Crystal	Symmetry	System	lab value	Functional	Remark	Result
rhombohedral La-Zn-Au-Ag compound LaZnAuAg	R3m	-	-	SevenNet-l3i5 (machine-learned potential)	-	ΔE_f -0.5 eV atom⁻¹
Sc4TiO8	C2/m	-0.75% biaxial strain in the (010) plane	-	rigid-ion Morse (force field)	doubtful: it relaxed to a cell whose proportions differ from the given one's by over 8%	atomic volume 13 A^3/atom
rhombohedral ordered SnSe1.75S0.25	R3m	-	-	HSE06	doubtful: it includes the strain energy of another functional's geometry	enthalpy of mixing ΔH_mix from the R-3m end members SnSe2 and SnS2 3.114 meV atom⁻¹
trigonal Co-Pd-Al compound Co2PdAl3	P-3m1	-	-	EAM (force field)	-	atomic volume 14 A^3/atom
orthorhombic W-Mo-Ru-Ag compound WMoRu3Ag3	Amm2	-	-	PBEsol	-	bulk resistivity at room temperature 48 μΩ·cm
tetragonal Sc-Zn-In compound Sc2ZnIn	P4/mmm	shear strain of +4.5% between the [100] and [001] directions	-	PBEsol	-	electronic density of states near the Fermi level (within about 0.2 eV) 0.762 states/eV per atom; mean Fermi velocity ⟨v_F⟩ 2.765 10⁵ m/s; E(ε) − E(0) 9.329 meV atom⁻¹; shear stress τ 3.347 GPa
rhombohedral lanthana (La2O3)	R-3	-	La2O3 (P-3m1): highest zone-centre phonon = 408 cm⁻¹ (single crystal, Raman spectroscopy)	PBEsol	without LO-TO splitting	top zone-centre optical mode 539 cm⁻¹
Sn3SeS5	R3	-1.5% uniaxial strain along [11-20]	-	GW (G0W0 from r2SCAN)	-	theoretical direct band gap 2.390 eV
monoclinic Na2Li2Cd2Se3S	C2	-	-	r2SCAN	-	ΔE_f -1.1 eV atom⁻¹
trigonal niobium molybdenum carbide NbMo7C4	P3m1	-	-	PET-MAD-S 1.6 (machine-learned potential)	-	ΔE_f -0.2 eV atom⁻¹
MgTlAsCl6	P312	-	-	rMS-RPBEl	-	electron effective mass m* 1.73 m_0
monoclinic Th3S3H3IBr2	Cm	-	-	r2SCAN+D3(BJ)	-	softest optical mode frequency at q = 0 (negative if unstable) 61.50 cm⁻¹
tetragonal Ni-In compound NiIn2	I4/mcm	with the lattice vectors of IrIn2	-	PBEsol	-	softest optical mode frequency at q = 0 (negative if unstable) 54.12 cm⁻¹
cubic Ca4H5F3	P-43m	-	-	r2SCAN	-	hole effective mass m_h* harmonically averaged over directions 1.528 m_0; Hill-averaged shear modulus G_H 38.19 GPa; polycrystalline Young's modulus (Hill) 94.75 GPa; largest normal-mode wavenumber at the simulation cell's Brillouin-zone center 1058 cm⁻¹; enthalpy of mixing ΔH_mix from the Fm-3m end members CaF2 and CaH2 5.317 meV atom⁻¹; Poisson's ratio (Voigt–Reuss–Hill average) 0.241
hexagonal germanium (Ge)	P-62m	-	-	LDA	-	electronic density of states near the Fermi level (within about 0.2 eV) 0.482 states/eV per atom
In4GaP2Sb3	R3m	+2% biaxial strain in the (0001) plane	-	r2SCAN	-	E(ε) − E(0) 7.895 meV atom⁻¹; mean in-plane stress σ_∥ (positive = tensile) 2.033 GPa